First-principles data

monoclinic WSnO$_{5}$ [Cc], 6 GPa by GGA-PBEsol => theoretical smallest direct gap 1.529 eV
Na2GeO3 [Cmc21], +2.25% biaxial strain in the (001) plane by GW (G0W0 from PBEsol) => theoretical smallest direct gap 5.739 eV
orthorhombic SnGeN$_{2}$ [Ima2], (001) biaxial strain, ε = +1% by HSE06@PBE => theoretical smallest direct gap 2.080 eV
Al2PAs [P3m1], at 0.5 GPa by GW (G0W0 from PBEsol) => theoretical smallest direct gap 2.549 eV
tetragonal ZrGeTiSiO$_{8}$ [I$\bar{4}$m2], 10 GPa by revTPSS => theoretical smallest direct gap 1.669 eV
tetragonal TiHfPbSrO$_{6}$ [I$\bar{4}$], (100) biaxial strain, ε = -1% by GGA-PBE => theoretical smallest direct gap 2.571 eV
cubic SnTiSr$_{2}$O$_{6}$ [Fm$\bar{3}$m], (001) biaxial strain, ε = -2% by optB88-vdW => theoretical smallest direct gap 3.259 eV
B1 AlN, +2% [111] uniaxial strain, lateral dimensions fixed by B3LYP => theoretical smallest direct gap 7.217 eV; vs experiment: AlN (F-43m): smallest direct gap = 5.93 eV (film, spectroscopic ellipsometry)
Hf2SnO6 [P-3m1], at 7.5 GPa by GGA-PBEsol => theoretical smallest direct gap 3.180 eV
hexagonal ZnTe [P6$_{3}$mc] by GW (G0W0 from PBE) => theoretical smallest direct gap 2.301 eV; vs experiment: ZnTe (P63mc): band gap = 2.3 eV (nanostructure, micro-photoluminescence of single nanowires at room temperature)
rhombohedral Al$_{3}$GaO$_{6}$ [R3] by GW (G0W0 from PBE) => theoretical smallest direct gap 7.403 eV; vs experiment: Al3GaO6 (alloy, R-3c): band gap = 7.88 eV (film, XPS energy-loss onset)
tetragonal Al$_{2}$GaAs$_{3}$ [I$\bar{4}$m2], (001) biaxial strain, ε = +1% by GW (G0W0 from PBE) => theoretical smallest direct gap 1.737 eV
Zn8Se7Te [R3m], +0.75% uniaxial strain along [0001] by GGA-PBEsol => theoretical smallest direct gap 0.320 eV
trigonal Mg$_{2}$STe [P3m1], (11$\bar{2}$0) biaxial strain, ε = +2% by PBE0@PBE => theoretical smallest direct gap 2.785 eV
cubic AlB$_{3}$P$_{4}$ [P$\bar{4}$3m], +4.5% [111] uniaxial strain, lateral dimensions fixed by MS2 => theoretical smallest direct gap 1.134 eV
tetragonal TiZrHfSiO$_{8}$ [I$\bar{4}$m2], (110) biaxial strain, ε = +1% by GW (G0W0 from PBE) => theoretical smallest direct gap 5.761 eV
ScTlSe2 [R-3m] by GGA-PBEsol => theoretical smallest direct gap 0.940 eV
monoclinic GeSi$_{2}$N$_{4}$ [Pm], -3% strain applied along the [100] axis by HSE06@PBE => theoretical smallest direct gap 5.371 eV
ScInO3 [R3c], -0.5% biaxial strain in the (10-10) plane by GGA-PBE => theoretical smallest direct gap 2.957 eV
beta-GaS [P6$_{3}$/mmc], (0001) biaxial strain, ε = +3% by HSE06@PBE => theoretical smallest direct gap 1.793 eV; vs experiment: unstrained GaS (P63/mmc): smallest direct gap = 2.79 eV (powder, diffuse reflectance)
BiSbSe$_{2}$Te, 2D form, uniaxial strain of +4% parallel to the shortest primitive vector, no Poisson relaxation by HSE => theoretical smallest direct gap 1.573 eV
hexagonal Zn$_{3}$Cs$_{2}$N$_{2}$Te [P6/mmm] by HSE06@PBE => theoretical smallest direct gap 0.963 eV
tetragonal GaLiO$_{2}$ [P4$_{1}$2$_{1}$2], in the unit cell of LiAlO$_{2}$ by GGA-PBEsol => theoretical smallest direct gap 3.459 eV; vs experiment: unstrained GaLiO2 (Pna21): band gap = 5.6 eV (powder, optical band gap)
trigonal K$_{2}$BaS$_{2}$ [P$\bar{3}$m1], +1% strain applied along the [11$\bar{2}$0] axis by WC => theoretical smallest direct gap 2.952 eV